- Hg2SO4 (P2/c), -1.6% uniaxial strain along [010]: r2SCAN+D3(BJ) volume 16.5 A^3/atom [lab value: unstrained Hg2SO4 (P2/c): volume 16.59 Å³/atom (295 K, diffraction)]
- In4BAs3Sb2 (#160), (11-20) biaxial strain, ε_∥ = +1.5%, ε_⊥ = 0: BEEF-vdW theoretical electronic band gap 0.00 eV
- Sr2CoGe (R3m), +2% uniaxial strain along [0001]: PET-OMat-S (machine-learned potential) volume 32.1 A^3/atom
- SiGe4C3 (#121): HSE theoretical electronic band gap 1.07 eV
- CoIr2Zr (#123), -3.6% (100) biaxial strain: HSE volume 13.9 A^3/atom
- RbBrCl2 (#166), -1% (0001) biaxial strain: HSE a-axis lattice constant 6.114 angstrom, unit-cell edge length c 11.75 angstrom, ρ 3.095 g/cc, mean nearest-neighbour distance 2.659 angstrom, shortest Br nearest-neighbour distance 2.381 angstrom, maximum distance from Br to its first-shell neighbors 2.381 angstrom
- Be4CdS2Se3 (#119): GGA-PBEsol (remark: without LO-TO splitting) ω_max(Γ) 602 1/cm
- Sc2In3Al2N7 (I4mm): r²SCAN theoretical direct band gap 0.901 eV
- TiTaCo4Pt2 (Pmm2): GGA-PBEsol total magnetic moment per atom 0.31 μB per atom
- B6NP5 (#25): GFN1-xTB (tight binding) theoretical direct band gap 1.713 eV
- Mn4C3O (#166): PBEsol+DMFT largest screened d-shell local moment in the paramagnetic phase 2.904 Bohr magnetons, largest instantaneous d-shell magnetic moment 3.231 Bohr magnetons
- MoCs2Br5I (#107), -1.5% (001) biaxial strain: HSE total magnetic moment per atom 0.22 μB per atom
- Ru2NiCuAl2 (P4mm), +1% uniaxial strain along [100], other dimensions held: r²SCAN electronic DOS in a window of about ±0.4 eV centered on the Fermi energy 0.826 states/eV per atom, ΔE vs. the undeformed cell 0.980 meV per atom, stress along the uniaxial loading direction (positive for tension) 2.682 GPa
- C10H6As4Se4 (#69): SCAN+rVV10 formation energy 0.34 eV/atom
- Mn2Ru3Pt2Ni3 (P4/mmm): GGA-PBEsol isotropic aggregate V_S 2.999 km s⁻¹, Θ_D (elastic) 426.2 K
- cubic spinel Mn2MgO4: GGA-PBEsol electronic DOS in a window of about ±0.4 eV centered on the Fermi energy 0.699 states/eV per atom, near-E_F spin polarization 54.31 %, maximum atom-resolved spin moment 3.477 Bohr magnetons
- AlIn7Sb8 (#25), -4.5% uniaxial strain parallel to [001]: r²SCAN (remark: doubtful: the cells may differ in a second way, such as a distortion that only some of them made, so their differences needn't come from the stated change) a-axis lattice constant 5.951 angstrom, cell length b 5.952 angstrom, ρ 6.880 g/cc, mean nearest-neighbour distance 2.931 angstrom, shortest In nearest-neighbour distance 2.954 angstrom, maximum distance from In to its first-shell neighbors 3.923 angstrom
- Mg2SrUO6 (R-3): r²SCAN ε_s 12.4
- C14H6Br2O2 (#2), P = 8 GPa: rVV10 (remark: doubtful) electron effective mass m* 1.53 m_0
- AlNi3 (#139): GGA-PBEsol stiffness matrix element C33 232.6 GPa, stiffness matrix element C44 137.8 GPa, polycrystalline Poisson's ratio ν (Hill average) 0.331, polycrystalline longitudinal sound velocity 6.297 km s⁻¹, isotropic aggregate V_S 3.166 km s⁻¹, Θ_D (elastic) 476.1 K [lab value: AlNi3 (cubic L12, Pm-3m): Poisson's ratio 0.305 (ceramic, 300 K); AlNi3 (Cu3Au type, Pm-3m): Debye temperature 467 K (calorimetric, from fit over 10 to 15 K, heat capacity)]
- MnFe2Co4Ni2 (P3m1): GGA-PBEsol (remark: doubtful; without LO-TO splitting) ω_max(Γ) 291 1/cm
- AlMo4Ti (#12), +1.5% strain along [001], no Poisson relaxation: GGA-PBEsol electronic DOS in a window of about ±0.2 eV centered on the Fermi energy 0.837 states/eV per atom, ΔE vs. the undeformed cell 3.205 meV per atom, stress along the uniaxial loading direction (positive for tension) 4.771 GPa
- Zr6N (#162), +0.5% uniaxial strain parallel to [11-20]: DFT-LDA electronic DOS in a window of about ±0.2 eV centered on the Fermi energy 0.939 states/eV per atom
- In2Pt (#140), keeping the RhIn2 lattice: r²SCAN electronic DOS in a window of about ±0.4 eV centered on the Fermi energy 0.426 states/eV per atom